| crystal | symmetry | case | functional | remark | computed direct gap Eg,dir [eV] | measured |
|---|---|---|---|---|---|---|
| Ge3Si | R-3m, rhombohedral | (0001)-plane biaxial strain: +1.5% | HSEsol | doubtful: the step to a band edge, which was taken from another method's bands, may not hold here | 0.568 | - |
| cubic strontium titanium oxide | Pm-3m, cubic | +2.25% [110]/[001] shear strain | GW (G0W0 from LDA) | - | 3.659 | unstrained SrTiO3 (perovskite, Pm-3m): smallest direct gap = 3.75 eV (ellipsometry) |
| CdZnSe2 | P3m1, trigonal | +1% uniaxial strain parallel to [0001] | PBE+D3(BJ) | - | 0.614 | unstrained CdZnSe2 (alloy, F-43m): band gap = 2.1 eV (experimental value quoted from Adachi's 2009 compilation) |
| Cd3STe2 | Cm, monoclinic | (001)-plane biaxial strain: -1.2% | HSE06@PBE | - | 0.929 | - |
| KBiHf2O6 | Amm2, orthorhombic | - | TPSS | - | 3.893 | - |
| Al2NP | Cm, monoclinic | using the Ga2NP cell parameters | HSE06 hybrid DFT | - | 1.225 | - |
| Mg4Zn4S5Se3 | R3m, rhombohedral | (0001)-plane biaxial strain: -3% | mBJ | - | 3.332 | - |
| CsCdClI2 | Pmmm, orthorhombic | (010)-plane biaxial strain: -1% | HSE06@PBE | - | 2.518 | - |